Calculated properties

GdAg4Cd (F-43m) / Meep, on r2SCAN / wire-grid extinction ratio at 365 nm: 22.5 dB / wire-grid transmittance at 365 nm: 67 %
D019 AlTi$_3$ / DFT (PBEsol) / magnetic moment: 0.00 μB/atom
(001)-oriented orthorhombic AgMg$_5$ surface (Amm2) / r2SCAN meta-GGA / surface energy: 0.72 J/m2
rhombohedral BaCa$_6$Mg$_6$ (R3m) / r2SCAN meta-GGA / formation energy: -0.05 eV/atom
trigonal Al$_4$La$_3$Si$_6$ (P$\bar{3}$m1) / r2SCAN meta-GGA / volume: 21.8 Å³/atom
(021)-oriented triclinic P surface (P$\bar{1}$) / r2SCAN+rVV10 / surface energy: 0.13 J/m2
rhombohedral RbS$_4$Y$_3$ (R$\bar{3}$m) / r2SCAN meta-GGA / density: 4.15 g/cm³ / energy above competing phases: 9 meV/atom / cohesive energy: 5.32 eV/atom / states at Fermi level: 0.33 per eV per atom
Mo2SbAs3O12 (Pm), temperature: 900, bands: hse06, carriers: electrons, doping: 19 / strained cells' stresses (r2SCAN) / longitudinal modulus, as AMSET was given it: 90 GPa
rhombohedral BiO$_3$Zn (R3) / r2SCAN meta-GGA / bulk modulus: 131 GPa
hexagonal Ca$_3$GeO$_5$ (P6$_3$mc) / HSE06 hybrid DFT / computed least direct gap: 3.78 eV
cubic Au$_7$Pt (Fm$\bar{3}$m) / r2SCAN meta-GGA / shear modulus: 27 GPa / Young's modulus: 77 GPa
tetragonal Ba$_2$HfO$_4$ (I4/mmm) / HSE06 hybrid DFT / computed least direct gap: 5.06 eV
α-O$_5$Te$_2$Tl$_2$ / r2SCAN+rVV10 / bulk modulus: 24 GPa
tetragonal Mo$_2$Nb$_3$ (I4/mmm) / r2SCAN+rVV10 / formation energy: -0.12 eV/atom
tetragonal N$_2$TiZr (P4/mmm) / anisotropic Eliashberg theory in r2SCAN / superconducting temperature by anisotropic Eliashberg theory in r2SCAN, with any correction for spin-orbit coupling: 17.9 K
cubic OsSe$_2$ (Pa$\bar{3}$) / r2SCAN, with independent particles / film's extinction coefficient k at 193 nm: 2.02 / film's refractive index n at 193 nm: 2.10
tetragonal AuPt (P4/mmm) / r2SCAN meta-GGA / bulk modulus: 207 GPa
tetragonal Se$_2$Yb (I4/mcm) / r2SCAN meta-GGA / volume: 23.4 Å³/atom
tetragonal CeO$_6$Ta$_2$ (P4/mmm) / r2SCAN meta-GGA / formation energy: -3.26 eV/atom
(100)-oriented monoclinic Sc$_2$Si$_4$V$_3$ surface (P2$_1$/c) / r2SCAN meta-GGA / surface energy: 1.88 J/m2
trigonal Bi$_2$CaMn$_2$ (P$\bar{3}$m1) / r2SCAN meta-GGA / largest atomic moment: 4.33 μB / magnetisation: 0.00 T / lead of parallel spins over the best other order: -206 meV per magnetic atom [experiment: ordered moment = 3.85 μB (trigonal CaAl2Si2-type, for Mn, neutron diffraction)]
In2TeSe4 (C2/m), temperature: 300, bands: hse06, carriers: electrons, doping: 19 / perturbation theory (r2SCAN) / electronic permittivity, as AMSET was given it: 8.9
ilmenite-type MnNiO$_3$ / r2SCAN+U / magnetic moment: 0.20 μB/atom [experiment: saturation moment per atom = 0.152 μB (0 K)]
beta-LaS$_2$ / r2SCAN meta-GGA / shear modulus: 41 GPa / Young's modulus: 103 GPa